Simulation summary

According to SCAN, Sr2HfTiSe6 in #99 has a density of states within about 0.2 eV of the Fermi energy of 0.144 states/eV per atom.
At the EAM (force field) level, FePt6Pd in #123 shows a minimum optical phonon frequency ω_min at the Γ point (imaginary modes negative) of 76.84 cm⁻¹.
According to DFT (r2SCAN), La2CuN3 in Immm (-1.2% biaxial strain in the (100) plane) has a longest Cu bond length in the first coordination shell of 1.971 Å and a strain perpendicular to the (100) plane of 0.942 %.
At the r2SCAN+D3(BJ) level, C10H14O4Pt in #2 (at 2 gigapascals) (remark: doubtful: two programs disagree under rVV10) shows a unit-cell parameter a of 5.410 Å and a unit-cell edge length b of 6.742 Å. In experiments on C10H14O4Pt (P-1), a = 5.724, b = 7.075, c = 7.942 Å (single crystal, 200 K, single-crystal X-ray diffraction, on the paper's own axes).